DFT results

Compound	Space group	System	Method	Remark	Result	experiment
monoclinic Ti3N2P2	P21/m, monoclinic	-	GGA-PBEsol	-	average DOS within approximately ±0.4 eV of the Fermi level 0.215 states/eV per atom	-
tetragonal Ba2YCu3O8	P4/mmm, tetragonal	-3% biaxial strain in the (001) plane	WC	doubtful	average DOS within approximately ±0.4 eV of the Fermi level 0.478 states/eV per atom	-
tetragonal Ni2MnIn	P42/mmc, tetragonal	-	GGA-PBEsol	-	average DOS within approximately ±0.4 eV of the Fermi level 0.695 states/eV per atom; spin polarisation near the Fermi level -27.03 %; largest atomic spin magnetic moment 3.598 μB	Ni2MnIn (Fm-3m): ordered moment = 3.7 μB (for Mn, 15 K, XMCD)
orthorhombic FeGeSi	Ima2, orthorhombic	no spin	GGA-PBEsol	doubtful	average DOS within approximately ±0.4 eV of the Fermi level 0.808 states/eV per atom	-
Pt2GeSi	P21/c	-	GGA-PBE	-	average DOS within approximately ±0.4 eV of the Fermi level 0.285 states/eV per atom	-
triclinic CoFe	P-1, triclinic	-	GGA-PBE	-	average DOS within approximately ±0.4 eV of the Fermi level 0.885 states/eV per atom; spin polarisation near the Fermi level -57.66 %; largest atomic spin magnetic moment 2.588 μB; energy per atom referenced to the P21/m atomic arrangement -1.919 meV atom⁻¹	Fe0.5Co0.5 (B2, Pm-3m): ordered moment = 3 μB (for Fe, ordered alloy, approximate value, polarised neutron diffraction)
tetragonal RbAgCuBr4	P42/mmc, tetragonal	-1% biaxial strain in the (100) plane	GGA-PBEsol	doubtful	average DOS within approximately ±0.4 eV of the Fermi level 0.195 states/eV per atom	-
orthorhombic MgSb2O5	Cmcm, orthorhombic	-	SCAN	-	average DOS within approximately ±0.4 eV of the Fermi level 0.197 states/eV per atom	-
trigonal VHfTaC3	P3m1, trigonal	+1.5% biaxial strain in the (0001) plane, other dimensions held	GGA-PBE	-	average DOS within approximately ±0.4 eV of the Fermi level 0.346 states/eV per atom; strain energy 9.858 meV atom⁻¹; mean in-plane normal stress in the tension-positive convention 9.502 GPa	-
NbW3S7Se	Pm	-0.75% uniaxial strain along [010]	vdW-DF2	doubtful	average DOS within approximately ±0.4 eV of the Fermi level 0.237 states/eV per atom	-
tetragonal RbYCr2O6	P4/mmm, tetragonal	spins alternating (001) planes	GGA-PBE	-	average DOS within approximately ±0.4 eV of the Fermi level 0.565 states/eV per atom; largest atomic spin magnetic moment 1.459 μB; ΔE vs. ferromagnetic start 92.56 meV per Cr atom	-
FeCo3Pd2	P3m1	-	GGA-PBEsol	doubtful	average DOS within approximately ±0.4 eV of the Fermi level 1.057 states/eV per atom; spin polarisation near the Fermi level -46.08 %	-